{"compound": "O3-NaScO2", "method": "HSE06, on the structure from r²SCAN", "electronic permittivity in HSE06": 3.35}
{"compound": "Cu2ZnMn3O8", "space_group": "P4_332, cubic", "method": "r²SCAN+U", "formation energy [eV/atom]": -1.59}
{"compound": "TaNi4Al3", "space_group": "Im-3m, cubic", "method": "r2SCAN", "density [g/cm³]": 8.21, "energy above competing phases [meV/atom]": 100, "cohesive energy [eV/atom]": 5.15, "states at Fermi level [per eV per atom]": 0.56}
{"compound": "Ga8O5(BO4)(BO3)3", "space_group": "Cm", "method": "HSE06", "magnetic moment [μB/atom]": 0.00}
{"compound": "Mg2V4O9", "space_group": "C2/c", "method": "r2SCAN", "formation energy [eV/atom]": -2.74}
{"compound": "YIr2Ga2(111) surface", "space_group": "P4/nmm, tetragonal", "method": "r2SCAN", "surface energy [J/m2]": 1.64}
{"compound": "BiScSe2", "space_group": "R-3m", "method": "r²SCAN+rVV10", "bulk modulus [GPa]": 58}
{"compound": "Ni2GaS3", "space_group": "Cc, monoclinic", "system": "wavelength: 633, thickness: 10", "method": "PBEsol, from the optical spectrum", "plasma energy of the free electrons [eV]": 3.02}
{"compound": "ZrVO4", "space_group": "C2/c, monoclinic", "method": "r2SCAN", "formation energy [eV/atom]": -3.18}
{"compound": "GaAl4Sb5", "space_group": "Imm2, orthorhombic", "method": "perturbation theory (r²SCAN)", "electronic permittivity, as AMSET was given it": 10.9}
{"compound": "AuPb3", "space_group": "Pm-3m, cubic", "method": "r2SCAN", "spin polarisation of the current, negative for the minority spin [%]": 0.00, "lowest plasma frequency of any direction [eV]": 6.66, "highest plasma frequency of any direction [eV]": 6.66, "resistivity times mean free path [10⁻¹⁶ Ω m²]": 12.2, "resistivity times mean free path, along the best axis [10⁻¹⁶ Ω m²]": 12.2, "resistivity times mean free path, along the worst axis [10⁻¹⁶ Ω m²]": 12.2}
{"compound": "NaAgO", "space_group": "I4/mmm, tetragonal", "method": "r²SCAN+rVV10", "volume [Å³/atom]": 16.7, "lab value": "volume 17.43 Å³/atom (diffraction)"}